DFT results

1. Li$_2$HgTe$_2$ in I4/mmm: MACE-MPA-0 (machine-learned potential) (remark: without LO-TO splitting) highest Γ-point phonon frequency 192 cm⁻¹
2. GeClBr in Pmn2$_1$: rVV10 (remark: without LO-TO splitting) highest Γ-point phonon frequency 218 cm⁻¹
3. hcp Ni in P6$_3$/mmc, +4.5% shear strain between [1-100] and [11-20]: CHGNet 0.3.0 (machine-learned potential) (remark: without LO-TO splitting) highest Γ-point phonon frequency 276 cm⁻¹
4. rhombohedral perovskite KNbO$_3$: GGA-PBEsol (remark: without LO-TO splitting) highest Γ-point phonon frequency 566 cm⁻¹ [experimental value: highest zone-centre phonon 600 cm⁻¹ (A1(TO) frequency)]
5. Al6PAs5 in C222: r2SCAN meta-GGA (remark: without LO-TO splitting) highest Γ-point phonon frequency 423 cm⁻¹
6. Ba$_2$Sn$_3$O$_8$ in C2/m: r2SCAN meta-GGA (remark: without LO-TO splitting) highest Γ-point phonon frequency 619 cm⁻¹
7. Li$_2$PbGeS$_4$ in I$\bar{4}$2m: r2SCAN meta-GGA (remark: without LO-TO splitting) highest Γ-point phonon frequency 391 cm⁻¹
8. Zn3MoN4 in I-42m: PET-OMat-S (machine-learned potential) (remark: without LO-TO splitting) highest Γ-point phonon frequency 813 cm⁻¹
9. In$_3$Ga$_2$AsSb$_4$ in R3m: PET-OMAD-S (machine-learned potential) (remark: without LO-TO splitting) highest Γ-point phonon frequency 236 cm⁻¹
10. Li$_2$YAlSeS$_3$ in Pm, on the lattice of Li2YScSeS3: r2SCAN meta-GGA (remark: without LO-TO splitting) highest Γ-point phonon frequency 361 cm⁻¹
11. YTiRu2 in P4/mmm: GGA-PBEsol (remark: without LO-TO splitting) highest Γ-point phonon frequency 303 cm⁻¹
12. MgZnTe$_2$ in Pmc2$_1$, +2.4% biaxial strain in the (100) plane, other dimensions held: r2SCAN meta-GGA (remark: without LO-TO splitting) highest Γ-point phonon frequency 243 cm⁻¹